Crystal & Space group & System & Method & Remark & Result & measured \\
\hline
BaAg2SiS4 & I-42m & - & AM05 & - & mean atomic volume 23 A^3/atom & - \\
cubic Pt2Al & Fm-3m, cubic & - & MS2 & - & mean atomic volume 16 A^3/atom & - \\
trigonal VWCN & P3m1, trigonal & ε_[11-20] = +0.8%, uniaxial & r²SCAN & doubtful & room-temperature resistivity 26 uOhm cm & - \\
monoclinic Au2Ga2Se3S & Cm, monoclinic & - & r²SCAN+D3(BJ) & - & conduction-band effective mass 0.55 mₑ & - \\
rhombohedral TaNbCo3Cu & R3m, rhombohedral & - & SevenNet-l3i5 (machine-learned potential) & without LO-TO splitting & ω_max(Γ) 347 cm-1 & - \\
orthorhombic HfIn3 & Fmmm, orthorhombic & - & SG4 & - & density of electronic states g(E) within roughly 0.4 eV on either side of the Fermi level 0.358 states/eV per atom & - \\
tetragonal LaCuP & I41md, tetragonal & - & PET-MAD-S 1.6 (machine-learned potential) & - & lowest zone-center optical phonon frequency (negative if imaginary) 89.98 cm-1 & - \\
β-silicon nitride & - & ε_[11-20] = -2.25%, uniaxial & HSE06+BSE & - & real part of the complex refractive index at 589 nm with excitonic effects 2.142 & unstrained Si3N4 (β, P63/m): refractive index = 2.05 (at 589 nm, in the basal plane) \\
cubic Cr2Co & Fd-3m, cubic & - & HSE06 & - & mean atomic volume 11 A^3/atom & - \\
HfFe2Pd9 & P-3m1 & - & MACE-MPA-0 (machine-learned potential) & not the ground state & formation energy per atom -0.4 eV per atom & - \\
rhombohedral AuAlSe2 & R-3m, rhombohedral & - & PBEsol & - & incompressibility 68 GPa & - \\
monoclinic In2C3N6 & C2/m, monoclinic & - & PBEsol & without LO-TO splitting & ω_max(Γ) 2097 cm-1 & - \\
monoclinic Cu2VTeS3 & Cm, monoclinic & biaxially strained by +0.75% in the (001) plane & HISS+SOC & - & density of electronic states g(E) within roughly 0.2 eV on either side of the Fermi level 0.397 states/eV per atom & - \\
rhombohedral Cd2Be2S3Se & R3m, rhombohedral & ε_[1-100] = -1.5%, uniaxial & SOGGA11 & - & mean atomic volume 21 A^3/atom & - \\
NaAlSe2S & Cm & - & rSCAN & - & mean atomic volume 24 A^3/atom & - \\
Hf2Mo & Cmcm & - & PBEsol & - & lowest zone-center optical phonon frequency (negative if imaginary) 71.13 cm-1 & - \\
tetragonal HfCu6Ga & P4/mmm, tetragonal & - & r²SCAN & - & theoretical density 9.850 g/cm^3; average nearest-neighbor distance 2.589 Å; a-axis lattice constant 5.491 Å; unit-cell parameter c 3.519 Å; mean Cu-site bond distance (CN = 12) 2.663 Å & - \\
EuGe2-type barium disilicide & - & biaxially strained by +1.5% in the (10-10) plane & SOGGA & - & mean atomic volume 24 A^3/atom & unstrained BaSi2 (P-3m1): volume = 25.20 Å³/atom (diffraction) \\
Na2MnSnI6 & R3 & - & LDA & doubtful: it includes the strain energy of another functional's geometry & formation energy per atom -1.0 eV per atom & - \\
AlP & P42/mnm & on the lattice of AlAs & GW (G0W0 from LDA) & - & calculated band-gap energy 2.3 eV & unstrained AlP (phase not stated): band gap = 2.45 eV (approximate) \\
cubic V3Mo5 & Im-3m, cubic & - & revTPSS & - & calculated band-gap energy 0.0 eV & - \\
cubic VFeCoSn & F-43m, cubic & - & AM05 & - & formation energy per atom -0.1 eV per atom & - \\
trigonal Zn3S2Te & P3m1, trigonal & - & r²SCAN & - & conduction-band effective mass 0.17 mₑ & - \\
rhombohedral IrRu & R-3m, rhombohedral & - & LDA & - & mean atomic volume 14 A^3/atom & - \\